{"formula": "YHf2Zr3N6 (100)", "sg": "C2/m, no. 12", "case": "13.7 Å thick", "xc": "PBEsol", "vacuum work function [eV]": 2.40}
{"formula": "Hf5NbRu6", "sg": "Immm, no. 71", "case": "V_Ru[0] defect (next to 6 Hf and 2 Nb), 24-atom cell, μ_i = μ_i(pure element)", "xc": "r²SCAN+SOC", "remark": "doubtful: it includes the strain energy of another functional's geometry", "defect formation energy [eV]": 1.97}
{"formula": "Ag2PdSn (11-20)", "sg": "P-6m2, no. 187", "case": "9.0 Å thick", "xc": "HLE17", "vacuum work function [eV]": 4.69}
{"formula": "Ca3EuBi2Sb4", "sg": "Cm, no. 8", "xc": "r2SCAN", "remark": "doubtful: it includes the strain energy of another functional's geometry", "E_form [eV per atom]": -0.84}
{"formula": "Cu8P (100)", "sg": "I4/mmm, no. 139", "case": "7.6 Å thick", "xc": "HSE06", "remark": "doubtful", "vacuum work function [eV]": 4.45}
{"formula": "Ba2Pt6GaAs", "sg": "R-3m, no. 166", "case": "V_Pt[0] defect, 30-atom cell, μ_i = μ_i(pure element)", "xc": "PET-MAD-S 1.6 (machine-learned potential)", "defect formation energy [eV]": 0.83}
{"formula": "pyrite-type PdN2", "sg": "Pa-3", "xc": "GAM", "volume per atom [A^3/atom]": 13.5}
{"formula": "Cd4HgZnSe6", "sg": "P3m1, no. 156", "case": "Se_i[0] defect, 48-atom cell, μ_i = μ_i(pure element)", "xc": "r2SCAN", "defect formation energy [eV]": 1.44}
{"formula": "Ni3B", "sg": "Cmcm", "xc": "r2SCAN", "volume per atom [A^3/atom]": 9.1, "expt.": "Ni3B (Pnma): volume = 9.48 Å³/atom (293 K, diffraction)"}
{"formula": "WMn2Ga (110)", "sg": "Fm-3m, no. 225", "case": "6.2 Å thick", "xc": "PBEsol", "magnetic moment per atom [μ_B/atom]": 0.67}
{"formula": "TiMo3S2Se6", "sg": "P3m1", "case": "neutral S vacancy (site 2 of 2), 48-atom cell, from the pure elements", "xc": "PET-OMAD-S (machine-learned potential)", "remark": "doubtful: it includes the strain energy of another functional's geometry", "defect formation energy [eV]": 3.40}
{"formula": "IrAl5", "sg": "I4/mcm, no. 140", "case": "Ir_i[0] defect, 48 atoms per supercell", "xc": "PBEsol", "near-Fermi-level density of states (DOS, window half-width ≈ 0.4 eV) [states/eV per atom]": 0.305}
{"formula": "AlSe", "case": "sheet", "xc": "HSE06@PBE", "ionization energy [eV]": 5.70}
{"formula": "RuCo2Ni", "sg": "P4/mmm, no. 123", "case": "O_i[0] defect, 32 atoms per supercell", "xc": "r2SCAN", "largest displacement magnitude among host-lattice atoms [Å]": 0.159}
{"formula": "MgW4Ir5 (110)", "sg": "P4/mmm, no. 123", "case": "3.9 Å thick", "xc": "rev-vdW-DF2", "calculated band-gap energy [eV]": 0.00}
{"formula": "CsTaP2O8", "sg": "C2/m, no. 12", "xc": "HISS", "calculated maximum gap around the Fermi energy [eV]": 5.960, "calculated HOMO-LUMO gap [eV]": 5.960}
{"formula": "Li2TlI3", "sg": "P-4m2", "xc": "MACE-MPA-0 (machine-learned potential)", "volume per atom [A^3/atom]": 35.7}
{"formula": "Sc4BBr3Cl2", "sg": "P-1, no. 2", "case": "Se_Br defect (site 1 of 2), site fraction 1/9", "xc": "PBEsol", "near-Fermi-level density of states (DOS, window half-width ≈ 0.4 eV) [states/eV per atom]": 0.384}
{"formula": "Sc4MoAl3", "sg": "I4/mmm, no. 139", "case": "V_Al[0] defect (8-fold site), 32-atom cell, μ_i = μ_i(pure element)", "xc": "r2SCAN", "defect formation energy [eV]": 2.39}
{"formula": "pyrite-type SiN2", "case": "Cl_N defect, site fraction 1/16", "xc": "r2SCAN", "substitutional energy [eV]": 7.22}
{"formula": "Y2Ni2Sn (010)", "sg": "Immm, no. 71", "case": "5.6 Å thick", "xc": "HSE06", "vacuum work function [eV]": 3.56}
{"formula": "ordered Hf1.5Zr0.5BiAs", "sg": "P3m1, no. 156", "case": "Si_As defect (next to 6 Hf), site fraction 1/8", "xc": "r²SCAN+SOC", "remark": "doubtful: it includes the strain energy of another functional's geometry", "substitutional energy [eV]": 0.67}
{"formula": "Sc2ZrCoCu2Al3", "sg": "Amm2, no. 38", "xc": "PBEsol", "calculated band-gap energy [eV]": 0.00}
{"formula": "BeZn5S3Se3", "sg": "Cm, no. 8", "xc": "r²SCANh", "calculated maximum gap around the Fermi energy [eV]": 3.027, "calculated HOMO-LUMO gap [eV]": 3.027}
{"formula": "Cu2GeSe2Te", "sg": "Imm2", "case": "(100) surface, 8.1 Å film", "xc": "mBEEF", "electron affinity (EA) [eV]": 5.09}
{"formula": "ordered Cd0.25Zn0.75Se0.125S0.125Te0.75", "sg": "Cm, no. 8", "xc": "HSE06", "volume per atom [A^3/atom]": 28.5}
{"formula": "Ti3Nb3GeSi2", "sg": "P-62m, no. 189", "xc": "r²SCAN+SOC", "near-Fermi-level density of states (DOS, window half-width ≈ 0.4 eV) [states/eV per atom]": 0.735}
{"formula": "MoBiF6", "sg": "R-3, no. 148", "case": "Sb_Bi defect, site fraction 1/4", "xc": "r2SCAN", "calculated maximum gap around the Fermi energy [eV]": 2.244, "calculated HOMO-LUMO gap [eV]": 2.244}
{"formula": "TiPd4 (001)", "sg": "I4/m, no. 87", "case": "5.8 Å thick", "xc": "r2SCAN", "surface energy [J m-2]": 1.78}
{"formula": "matlockite-type BaFI (100)", "case": "11.5 Å thick", "xc": "PBEsol", "ionization energy [eV]": 5.15}
{"formula": "ordered AlP0.75As0.25 (11-20)", "sg": "P3m1, no. 156", "case": "3.9 Å thick", "xc": "r2SCAN", "ionization energy [eV]": 6.13}
{"formula": "Ca2Au6Sb (10-10)", "sg": "P-3m1, no. 164", "case": "16.5 Å thick", "xc": "r2SCAN", "vacuum work function [eV]": 3.83}